DFT results

1. cubic lead titanium oxide (space group Pm-3m), started as Pm-3m: PBE+U volume 13 Å³ per atom; vs measured: PbTiO3 (P4mm): volume 12.62 Å³/atom (298 K, diffraction)
2. orthorhombic lithium hydrogen sulfide (space group Pcca): r²SCAN volume 16 Å³ per atom; vs measured: LiHS (Ama2): volume 15.90 Å³/atom (diffraction)
3. hexagonal Co6ZrGe3Si3 (space group P-6m2): PBEsol volume 12 Å³ per atom
4. orthorhombic Sn3HfO8 (space group Pmmm): PBEsol volume 11 Å³ per atom
5. HfTi2Ta3N6 (space group Pmm2), -0.75% uniaxial strain along [001]: r²SCAN volume 10 Å³ per atom
6. GdYN2 (space group P4/mmm): MACE-MPA-0 (machine-learned potential) volume 15 Å³ per atom
7. rhombohedral hafnium titanate (space group R-3m), at 10 GPa: PBEsol volume 10 Å³ per atom
8. trigonal HgCdSe2 (space group P3m1), -3% biaxial strain in the (11-20) plane: PBE+D3 volume 29 Å³ per atom
9. ZrTi3O8 (space group P-4m2), -3.6% biaxial strain in the (110) plane: rigid-ion Morse (force field) volume 12 Å³ per atom
10. Sr2CuO2I2 (space group I4/mmm): PBE+D3(BJ) volume 23 Å³ per atom
11. NbNiGe2Si2 (space group C2): PBEsol volume 14 Å³ per atom
12. trigonal iridium(IV) selenide (space group P-3m1): LDA volume 19 Å³ per atom; vs measured: IrSe2 (Pnma): volume 19.35 Å³/atom (diffraction)
13. orthorhombic SnMnH3 (space group Cmcm): LDA (remark: doubtful: it relaxed to a cell whose proportions differ from the given one's by over 8%) volume 9 Å³ per atom
14. 1T-tin(IV) selenide, -1.5% uniaxial strain along [1-100]: revPBE+D3(BJ) volume 25 Å³ per atom; vs measured: unstrained SnSe2 (P-3m1): volume 25.73 Å³/atom (diffraction)
15. β-trisilicon tetranitride, at 6 GPa: PET-OMat-S (machine-learned potential) volume 10 Å³ per atom; vs measured: Si3N4 (P63/m) at ambient pressure: volume 10.40 Å³/atom (295 K, diffraction)
16. orthorhombic NbHfSr2O6 (space group Pmmm): MACE-MPA-0 (machine-learned potential) volume 14 Å³ per atom